DFT results

crystal; symmetry; case; functional; result; experiment
strontium magnesium hydride (Sr2MgH6); P-3m1; -; r²SCAN; E_form -0.54 eV atom⁻¹; -
NaBaNb2O6; P4/mmm; -; r²SCAN; compression modulus 191 GPa; -
NaBr; P63/mmc; (11-20) surface; r²SCAN; surface energy σ 0.16 J/m^2; NaBr (Fm-3m): surface energy 0.178 J/m² ((001) face, extrapolated to 0 K, cleavage or contact angle)
ScAsTe; Pnma; -; a photovoltaic cell's simulation (drift-diffusion, with HSE06's gap and AMSET on r²SCAN's bands); solar-to-electric conversion efficiency 0 %; -
yttrium zirconium oxide (Y4Zr3O12); P1; spin polarization neglected; r²SCAN; volume 13.2 Å³ per atom; -
scandium aluminum selenide (ScAlSe3); Ama2; -; r²SCAN+rVV10; "crystallographic density Dx 3.89 g/cc; E_hull (compound itself excluded from the hull) 25 meV/atom; E_coh 4.68 eV atom⁻¹"; -
BaSiP2; I-42d; -; HSE; volume 24.6 Å³ per atom; -
barium germanide (BaGe3); I4/mmm; -; r²SCAN; E_form -0.33 eV atom⁻¹; -
sodium palladium indium oxide (Na3PdIn3O8); R-3m; (0001) surface plane; r²SCAN; IP 2.78 eV; -
TaPt3 intermetallic; Pm-3m; spin polarization neglected; r²SCAN; E_form -0.57 eV atom⁻¹; -
ZnNi9O10; P-1; -; r²SCAN+U; volume 9.2 Å³ per atom; -
PaN; Fm-3m; -; GGA-PBEsol; compression modulus 241 GPa; -
wolframite indium orthotantalate; -; -; DD-r²SCANH with spin-orbit coupling; DD-r2SCANH minimum direct gap minus fundamental gap 0.18 eV; -
Y4Ni3Pb4 intermetallic; R3; double counting: fixed, kelvin: 600; PBEsol+DMFT at 600 K with a fixed double counting; DMFT magnetic-ion character of the band-edge states (lesser of the two edge values, 0 if there is no gap or a broad band defines it) 0.00 %; -
tantalum cobalt aluminum carbide (Ta3CoAl2C); Fd-3m; -; r²SCAN; volume 13.7 Å³ per atom; -
Y3MgN; Imma; (011) surface; r²SCAN; work function φ 3.87 eV; -
indium tin sulfide (In2Sn3S7); P21/m; -; HSE; calculated E_gap 1.08 eV; -
TiTa8 intermetallic; I4/mmm; -; r²SCAN; "crystallographic density Dx 15.38 g/cc; E_hull (compound itself excluded from the hull) 38 meV/atom; E_coh 7.56 eV atom⁻¹; total DOS at the Fermi energy 1.42 per eV per atom"; -
wurtzite gallium monoarsenide; P63mc; -; HSE; calculated E_gap 1.35 eV; GaAs (zincblende, F-43m): band gap 1.4 eV
iron cobalt germanide (FeCo5Ge3); P63/mcm; -; r²SCAN; E_form 0.01 eV atom⁻¹; -
cubic tripotassium antimonide; Fm-3m; -; r²SCAN+rVV10; volume 36.8 Å³ per atom; volume 38.29 Å³/atom (diffraction)
lanthanum lutetium oxide; Pnma; -; r²SCAN; "elastic shear modulus 75 GPa; Young's modulus 193 GPa"; -
Cu2HgGeTe2Se2; C2; -; r²SCAN+rVV10; magnetic moment 0.00 Bohr magnetons per atom; -
Sc3TaN4; Pm-3m; -; r²SCAN; E_form -1.98 eV atom⁻¹; -